Relaxed structures from a DFT study of 3C-SiC (F-43m) with S on 1.56% of the Si sites (7.6×10²⁰ cm⁻³); periodic array of neutral dopants, at the undoped r2SCAN lattice

They can include metastable forms, forms that only their symmetry keeps from distorting, and reference structures, such as a clean host or a free molecule. Many lattices were held, and may come from another functional.

A doped cell (64 C, 1 S and 63 Si atoms), relaxed in r2SCAN on the undoped crystal's lattice:
128
Lattice="0 8.7134 8.7134 8.7134 0 8.7134 8.7134 8.7134 0" pbc="T T T"
Si 4.36 4.36 0.001
Si 6.545 6.545 0.034
C 1.121 1.121 1.084
C 3.271 3.271 1.085
C 5.433 5.433 1.09
C 7.565 7.565 1.149
Si 4.356 2.18 2.174
Si 2.18 4.356 2.174
Si 6.531 4.359 2.183
Si 4.359 6.531 2.183
Si 8.679 6.545 2.169
Si 6.545 8.679 2.169
C 3.259 1.09 3.26
C 1.09 3.259 3.26
C 5.442 3.262 3.271
C 3.262 5.442 3.271
C 7.624 5.433 3.281
C 5.433 7.624 3.281
C 9.795 7.617 3.267
C 7.617 9.795 3.267
Si 6.539 2.18 4.357
Si 4.355 4.355 4.358
Si 8.712 4.36 4.353
Si 2.18 6.539 4.357
Si 6.531 6.531 4.354
Si 10.889 6.534 4.354
Si 4.36 8.712 4.353
Si 8.71 8.71 4.354
Si 13.07 8.712 4.357
Si 6.534 10.889 4.354
Si 10.888 10.888 4.358
Si 8.712 13.07 4.357
C 3.265 3.265 5.448
C 7.628 3.271 5.442
C 9.803 5.448 5.443
C 3.271 7.628 5.442
C 7.622 7.622 5.445
C 11.981 7.624 5.445
C 5.448 9.803 5.443
C 9.8 9.8 5.446
C 7.624 11.981 5.445
C 5.454 1.09 5.454
C 5.442 5.442 5.451
C 1.09 5.454 5.454
Si 6.539 4.356 6.533
Si 10.898 4.37 6.529
Si 4.356 6.539 6.533
Si 8.713 6.536 6.533
Si 13.072 6.534 6.538
Si 6.536 8.713 6.533
Si 10.891 8.713 6.536
Si 4.37 10.898 6.529
Si 8.713 10.891 6.536
Si 13.068 10.888 6.539
Si 6.534 13.072 6.538
Si 10.888 13.068 6.539
C 7.629 1.121 7.592
C 5.454 3.259 7.624
C 9.809 3.288 7.618
C 7.623 5.446 7.624
C 11.983 5.448 7.623
C 3.259 5.454 7.624
C 1.121 7.629 7.592
C 5.446 7.623 7.624
C 9.803 7.624 7.624
C 14.159 7.617 7.631
C 3.288 9.809 7.618
C 7.624 9.803 7.624
C 11.981 9.8 7.626
C 5.448 11.983 7.623
C 9.8 11.981 7.626
C 7.617 14.159 7.631
Si 8.717 4.364 8.709
Si 6.536 6.536 8.712
Si 10.894 6.536 8.713
Si 4.364 8.717 8.709
Si 8.714 8.714 8.713
Si 13.073 8.71 8.716
Si 6.536 10.894 8.713
Si 10.891 10.891 8.714
Si 15.233 10.888 8.742
Si 8.71 13.073 8.716
Si 13.07 13.07 8.715
Si 10.888 15.233 8.742
C 7.626 3.264 9.8
C 5.446 5.446 9.801
C 9.803 5.446 9.803
C 3.264 7.626 9.8
C 7.624 7.624 9.802
C 11.981 7.622 9.805
C 5.446 9.803 9.803
C 9.803 9.803 9.803
C 14.159 9.795 9.809
C 7.622 11.981 9.805
C 11.981 11.981 9.803
C 9.795 14.159 9.809
Si 8.715 6.536 10.891
Si 6.536 8.715 10.891
Si 10.894 8.713 10.891
Si 8.713 10.894 10.891
Si 13.072 10.889 10.892
Si 17.398 10.888 10.908
Si 10.889 13.072 10.892
Si 15.246 13.071 10.894
Si 13.071 15.246 10.894
Si 10.888 17.398 10.908
C 7.625 5.446 11.98
C 5.446 7.625 11.98
C 9.803 7.623 11.981
C 7.623 9.803 11.981
C 11.983 9.803 11.978
C 9.803 11.983 11.978
C 14.16 11.982 11.98
C 11.982 14.16 11.98
Si 8.717 8.717 13.063
Si 10.898 10.898 13.056
Si 13.072 13.072 13.068
Si 15.246 15.246 13.069
C 9.809 9.809 14.139
C 7.626 7.626 14.163
C 11.984 11.984 14.156
C 14.16 14.16 14.158
Si 10.918 8.748 15.222
Si 8.748 10.918 15.222
Si 17.398 15.233 15.252
Si 15.233 17.398 15.252
S 9.014 9.014 17.126
Si 10.918 10.918 17.392

A doped cell (64 C, 1 S and 63 Si atoms), relaxed in r2SCAN on the undoped crystal's lattice:
128
Lattice="0 8.7134 8.7134 8.7134 0 8.7134 8.7134 8.7134 0" pbc="T T T"
S 0 0 0
C 1.05 1.05 1.05
C 3.259 3.259 1.091
C 5.455 5.455 1.091
C 7.663 7.663 1.05
C 3.259 1.091 3.259
C 1.091 3.259 3.259
C 5.446 3.267 3.267
C 3.267 5.446 3.267
C 7.623 5.455 3.259
C 5.455 7.623 3.259
C 9.803 7.624 3.271
C 7.624 9.803 3.271
Si 4.357 4.357 4.357
Si 6.537 6.537 4.36
Si 8.713 8.713 4.365
Si 10.89 10.89 4.36
C 3.267 3.267 5.446
C 5.446 5.446 5.446
C 9.802 5.446 5.446
C 7.624 7.624 5.446
C 11.98 7.625 5.446
C 5.446 9.802 5.446
C 9.802 9.802 5.446
C 7.625 11.98 5.446
C 5.455 1.091 5.455
C 7.623 3.259 5.455
C 1.091 5.455 5.455
C 3.259 7.623 5.455
Si 6.537 4.36 6.537
Si 4.36 6.537 6.537
Si 8.714 6.537 6.537
Si 6.537 8.714 6.537
Si 10.89 8.713 6.537
Si 8.713 10.89 6.537
Si 13.067 10.89 6.537
Si 10.89 13.067 6.537
C 5.455 3.259 7.623
C 9.803 3.271 7.624
C 7.624 5.446 7.624
C 11.98 5.446 7.625
C 3.259 5.455 7.623
C 5.446 7.624 7.624
C 9.802 7.624 7.624
C 14.156 7.624 7.624
C 3.271 9.803 7.624
C 7.624 9.802 7.624
C 11.981 9.802 7.624
C 5.446 11.98 7.625
C 9.802 11.981 7.624
C 7.624 14.156 7.624
C 7.663 1.05 7.663
C 1.05 7.663 7.663
Si 8.713 4.365 8.713
Si 6.537 6.537 8.714
Si 10.89 6.537 8.713
Si 4.365 8.713 8.713
Si 8.713 8.713 8.713
Si 13.062 8.713 8.713
Si 6.537 10.89 8.713
Si 10.89 10.89 8.714
Si 15.235 10.905 8.746
Si 8.713 13.062 8.713
Si 13.07 13.07 8.719
Si 10.905 15.235 8.746
C 7.624 3.271 9.803
C 5.446 5.446 9.802
C 9.802 5.446 9.802
C 3.271 7.624 9.803
C 7.624 7.624 9.802
C 11.981 7.624 9.802
C 5.446 9.802 9.802
C 9.802 9.802 9.802
C 14.156 9.803 9.803
C 7.624 11.981 9.802
C 11.98 11.98 9.802
C 9.803 14.156 9.803
Si 10.89 4.36 10.89
Si 8.713 6.537 10.89
Si 13.067 6.537 10.89
Si 6.537 8.713 10.89
Si 10.89 8.714 10.89
Si 15.235 8.746 10.905
Si 4.36 10.89 10.89
Si 8.714 10.89 10.89
Si 13.064 10.897 10.897
Si 17.394 10.905 10.905
Si 6.537 13.067 10.89
Si 10.897 13.064 10.897
Si 15.243 13.076 10.897
Si 8.746 15.235 10.905
Si 13.076 15.243 10.897
Si 10.905 17.394 10.905
C 7.625 5.446 11.98
C 5.446 7.625 11.98
C 9.802 7.624 11.981
C 7.624 9.802 11.981
C 11.98 9.802 11.98
C 9.802 11.98 11.98
C 14.159 11.981 11.981
C 11.981 14.159 11.981
Si 10.89 6.537 13.067
Si 8.713 8.713 13.062
Si 13.07 8.719 13.07
Si 6.537 10.89 13.067
Si 10.897 10.897 13.064
Si 15.243 10.897 13.076
Si 8.719 13.07 13.07
Si 13.07 13.07 13.07
Si 17.421 13.07 13.07
Si 10.897 15.243 13.076
Si 15.243 15.243 13.064
Si 13.07 17.421 13.07
C 7.624 7.624 14.156
C 9.803 9.803 14.156
C 11.981 11.981 14.159
C 14.159 14.159 14.159
Si 10.905 8.746 15.235
Si 8.746 10.905 15.235
Si 13.076 10.897 15.243
Si 10.897 13.076 15.243
Si 15.243 13.064 15.243
Si 13.064 15.243 15.243
Si 17.394 15.235 15.235
Si 15.235 17.394 15.235
Si 10.905 10.905 17.394
Si 13.07 13.07 17.421
Si 15.235 15.235 17.394
